Within SevenNet-0 (machine-learned potential), C1 Cr2 Mo4 N5 (space group P3m1, #156) (-2.4% biaxial strain in the (0001) plane) is found to have a mean atomic volume of 9.5 Å^3/atom.
O9 Re1 W2 (space group Cmmm, #65) was studied in PET-OMat-S (machine-learned potential), where its mean atomic volume equals 15.5 Å^3/atom.
In the lab, Ti (P63/mmc) shows a volume of 17.64 Å³/atom (diffraction). Ti (space group Fm-3m) was studied in r²SCAN, where its mean atomic volume equals 17.4 Å^3/atom.
Within GGA-PBEsol, Al1 In2 N3 (space group P3m1, #156) (-1% biaxial strain in the (10-10) plane) is found to have a mean atomic volume of 13.6 Å^3/atom.
Within GGA-PBEsol, Ge1 Ni2 Si1 (space group P2<sub>1</sub>/m, #11) is found to have a mean atomic volume of 12.5 Å^3/atom.
Within r²SCAN, Co2 Fe1 Pt1 (space group Fm-3m, #225) is found to have a mean atomic volume of 12.6 Å^3/atom.
Br3 Cd2 Cs2 I3 (space group R-3m, #166) was studied in GGA-PBEsol, where its mean atomic volume equals 37.0 Å^3/atom.
Within LDA, Y2Sc3AlN6 (space group P3m1) is found to have a mean atomic volume of 11.5 Å^3/atom.
Ge3 Si1 (space group P-4m2, #115) (+2.4% biaxial strain in the (001) plane) was studied in SevenNet-l3i5 (machine-learned potential), where its mean atomic volume equals 23.4 Å^3/atom.
Within PET-OMAD-S+D3(BJ) (machine-learned potential), MgZn7O8 (space group Pm) (-1% uniaxial strain along [001]) is found to have a mean atomic volume of 11.6 Å^3/atom.
Within LDA, Li2 O6 Sb1 Ta1 (space group R3, #146) (+1% biaxial strain in the (0001) plane) is found to have a mean atomic volume of 10.3 Å^3/atom.
B2 Hf1 Ti1 (space group P2<sub>1</sub>/m, #11) (-1% biaxial strain in the (001) plane) was studied in PET-OMat-S (machine-learned potential), where its mean atomic volume equals 11.7 Å^3/atom.